Calculated properties

Compound, Symmetry, System, Method, Mean atomic volume [Å^3/atom], experimental value
AgLiHgSiSe4, "I-4, no. 82", -, hybrid DFT (HSE06), 25.0, -
ScBrCl2, "P1, no. 1", -, DFT-LDA, 25.1, -
ScGeIO6, "P312, no. 149", -, MS1, 13.3, -
K2GaScO4, "P2/m, no. 10", -, DFT-LDA, 12.4, -
NbAu, "Pmma, no. 51", -, DFT-LDA, 16.6, -
coesite (SiO2), C2/c, +1% biaxial strain in the (010) plane, PET-OMat-S+D3(BJ) (machine-learned potential), 11.8, unstrained SiO2 (C2/c): volume = 12.71 Å³/atom (diffraction)
Heusler NbRu2Ga, -, -, PET-OMAD-S (machine-learned potential), 14.4, -
SrMoF6, R-3, -, hybrid DFT (HSE06), 20.8, -
B2 strontia, -, -, rigid-ion Morse (force field), 14.9, SrO (Fm-3m): volume = 14.99 Å³/atom (diffraction)
In3GaP3As, R3m, -, r²SCAN+D3(BJ)-ATM, 24.8, -
KRhTe2, "C2/m, no. 12", -, PET-OMat-S (machine-learned potential), 28.8, -
ordered AlP0.4As0.6, "I-4m2, no. 119", -1% (110) biaxial strain, DFT (r2SCAN), 21.7, -
Ta2V, "I4/mmm, no. 139", -, DFT (PBEsol), 16.1, -
LiSr2AgO4, "P4/mmm, no. 123", +1.5% [001] uniaxial strain, AM05, 14.1, -
HfZrS3Te, Cm, -1.5% biaxial strain in the (100) plane, vdW-DF2, 27.2, -
ordered In0.5Ga0.5S, "R3m, no. 160", -3% (0001) biaxial strain, rev-vdW-DF2, 23.2, -